At the GFN1-xTB (tight binding) level, BP in P-6m2, hexagonal shows a volume of 16 Å3/atom. When BP (F-43m) is measured, the volume is 11.77 Å³/atom (diffraction).